When Al5P2As3 in R3m is calculated with PET-OMat-S (machine-learned potential), the second-order elastic constant C44 is 37.56 GPa.
We ran GFN1-xTB (tight binding) on ordered MoS₁.₅Se₀.₅ in P3m1 (remark: doubtful: it relaxed to a cell whose proportions differ from the given one's by over 8%) and found that its second-order elastic constant C33 is 78.62 GPa, its second-order elastic constant C44 is 6.80 GPa and its Poisson's ratio (Voigt–Reuss–Hill average) is 0.297.
When TiGe in F-43m is calculated with DFT-PBE, the V/N is 24.9 Å^3/atom.
We ran revPBE on epsilon-titanium dihydride in I4/mmm (-1% biaxial strain in the (110) plane) and found that its N(E) within ~0.2 eV of EF is 0.466 states/eV per atom, its mean Fermi velocity ⟨vF⟩ is 2.079 10⁵ m/s, its energy difference ΔE with respect to the unstrained lattice is -0.313 meV/atom and its average of the two in-plane principal stresses (tension taken as positive) is -0.567 GPa.
We ran DFT-PBEsol on Cd4Zn2S3Se3 in P3m1 and found that its a is 4.091 Å, its c is 20.31 Å, its crystallographic density Dx is 5.152 g/cm3, its nearest-neighbor distance averaged over all atoms is 2.482 Å, its distance from cadmium to the closest atom in its first coordination shell is 2.509 Å and its maximum first-shell Cd–neighbour separation r_max is 2.636 Å.
We ran PET-MAD-S 1.6+D3(BJ) (machine-learned potential) on Ga4TeSeS2 in P3m1 (+1.6% biaxial strain in the (0001) plane) and found that its V/N is 24.7 Å^3/atom.
We ran MACE-MPA-0 (machine-learned potential) on ordered Ga₀.₅Al₀.₅P in R3m (R3m order with 50% unlike pairs) and found that its V/N is 20.8 Å^3/atom.
We ran DFT-r2SCAN on LiSbSe₂ in I4₁/amd (+0.75% biaxial strain in the (100) plane) and found that its c is 11.55 Å, its crystallographic density Dx is 5.120 g/cm3, its nearest-neighbor distance averaged over all atoms is 2.824 Å, its distance from selenium to the closest atom in its first coordination shell is 2.824 Å, its maximum first-shell Se–neighbour separation r_max is 2.931 Å and its perpendicular strain ε⊥ along the (100) normal is -0.171 %.
We ran DFT-r2SCAN on iridium monosilicide in Pm3̄m (at 1.5 GPa) and found that its V/N is 13.2 Å^3/atom. When IrSi (Pnma) at ambient pressure is measured, the volume is 13.99 Å³/atom (diffraction).
We ran DFT-r2SCAN on BaMgSn₂O₆ in P4/mmm (remark: doubtful) and found that its hole conductivity effective mass (directional harmonic mean) is 1.526 m_0.
When HfZr₂Ga in Fm3̄m is calculated with r2SCAN+rVV10 (remark: doubtful: it includes the strain energy of another functional's geometry), the enthalpy of formation is -0.11 eV/atom.
When ordered Sn₀.₅Si₀.₅O₂ in P2₁ (at 6 GPa) is calculated with DFT-PBE, the crystallographic density Dx is 4.804 g/cm3, the nearest-neighbor distance averaged over all atoms is 1.772 Å, the distance from silicon to the closest atom in its first coordination shell is 1.632 Å, the maximum first-shell Si–neighbour separation r_max is 1.705 Å and the volumetric change is -26.96 %.